Simulation summary

Q: What does PET-OMat-S (machine-learned potential) give for InAl (P4/mmm) (remark: doubtful: it relaxed to a cell whose proportions differ from the given one's by over 8%)?
A: The average volume per atom is 22.1 Å³/atom.

Q: What does PBEsol give for Nb2Ti4CN5 (P-3m1)?
A: The average volume per atom is 9.8 Å³/atom.

Q: What does PBEsol give for Nb5TaN6 (Imm2)?
A: The average volume per atom is 10.6 Å³/atom.

Task: estimate the PBE+D3(BJ) result for MoWSe4 (P21/m).
Answer: average volume per atom 20.3 Å³/atom

Q: What does SCAN give for RuSi (P63/mmc) (initial structure: wurtzite)?
A: The average volume per atom is 16.5 Å³/atom.

Task: estimate the MACE-MPA-0 (machine-learned potential) result for InAgI2 (I4/mcm) (+2% (110) biaxial strain).
Answer: average volume per atom 36.0 Å³/atom

Task: estimate the PBEsol+D3 result for Hg3SeTe2 (P3m1).
Answer: average volume per atom 31.9 Å³/atom

Q: What does rigid-ion Morse (force field) give for GeSiO4 (P-421m) (+1.5% uniaxial strain along [001])?
A: The average volume per atom is 8.9 Å³/atom.

Task: estimate the r²SCAN result for B5P2As2Sb (Imm2).
Answer: average volume per atom 13.7 Å³/atom

Task: estimate the PET-OMat-S (machine-learned potential) result for In3Al3N5P (P3m1).
Answer: average volume per atom 14.4 Å³/atom

Task: estimate the LDA result for WSnS4 (P2/m) (at p = 3 GPa).
Answer: average volume per atom 18.6 Å³/atom

Task: estimate the PBE result for Mo3Ta3N4 (P4mm).
Answer: average volume per atom 11.7 Å³/atom

Task: estimate the PBE result for CdPbS2 (R3m).
Answer: average volume per atom 30.6 Å³/atom

Q: What does AM05 give for C11b WSi2 (-2.25% (100) biaxial strain)?
A: The average volume per atom is 12.9 Å³/atom.
As measured, unstrained WSi2 (I4/mmm) has a volume of 13.48 Å³/atom (diffraction).

Q: What does PBEsol give for Ag?
A: The average volume per atom is 16.6 Å³/atom.
Experimentally, it has a volume of 16.87 Å³/atom (diffraction).

Q: What does rSCAN give for WIrO5 (Amm2) (-1.6% (001) biaxial strain)?
A: The average volume per atom is 12.8 Å³/atom.

Q: What does LDA give for B1 HgTe?
A: The average volume per atom is 26.2 Å³/atom.
In the lab, HgTe (F-43m) shows a volume of 34.01 Å³/atom (diffraction).

Task: estimate the SevenNet-0 (machine-learned potential) result for CaCN2 (R-3m) (-1% (0001) biaxial strain).
Answer: average volume per atom 14.6 Å³/atom
When unstrained CaCN2 (R-3m) is measured, the volume is 14.54 Å³/atom (diffraction).

Q: What does r²SCAN give for MgCs3Br5 (I4/mcm)?
A: The average volume per atom is 40.5 Å³/atom.

Task: estimate the PBEsol result for SnZnCu2O4 (P-3m1).
Answer: average volume per atom 13.0 Å³/atom

Q: What does PBE give for hexagonal ZnSe?
A: The average volume per atom is 23.6 Å³/atom.
Experimentally, it has a volume of 22.39 Å³/atom (diffraction).

Q: What does r²SCAN give for Ta3CN2 (C2/m)?
A: The average volume per atom is 10.9 Å³/atom.

Task: estimate the PBEsol result for NbTaN2 (Cm) (-3% (010) biaxial strain).
Answer: average volume per atom 12.5 Å³/atom

Q: What does PBEsol give for WTaO4 (Cmmm)?
A: The average volume per atom is 11.4 Å³/atom.

Task: estimate the PET-MAD-S 1.6 (machine-learned potential) result for Ta7Nb (Im-3m).
Answer: average volume per atom 18.2 Å³/atom

Task: estimate the GFN1-xTB (tight binding) result for Ge3SiC (R3m) (-1% axial strain in the [0001] direction).
Answer: average volume per atom 19.3 Å³/atom

Task: estimate the PET-OMat-S (machine-learned potential) result for ReW3 (P4/mmm).
Answer: average volume per atom 15.9 Å³/atom

Task: estimate the MACE-MPA-0 (machine-learned potential) result for Y2ZrO5 (Pnma) (+2% uniaxial strain along [001]).
Answer: average volume per atom 14.9 Å³/atom

Q: What does PET-OMAD-S (machine-learned potential) give for PbK4Te3 (I4/mcm)?
A: The average volume per atom is 35.4 Å³/atom.

Task: estimate the PBEsol result for Cu3Zn2Ca (Cmmm) (-1.5% axial strain in the [100] direction).
Answer: average volume per atom 15.3 Å³/atom

Q: What does PET-OMat-S (machine-learned potential) give for AgCaP (P-62m)?
A: The average volume per atom is 20.2 Å³/atom.
In experiments on AgCaP (P-62m), the volume is 19.93 Å³/atom (diffraction).

Q: What does SevenNet-l3i5 (machine-learned potential) give for MgNiZn (Imma)?
A: The average volume per atom is 14.6 Å³/atom.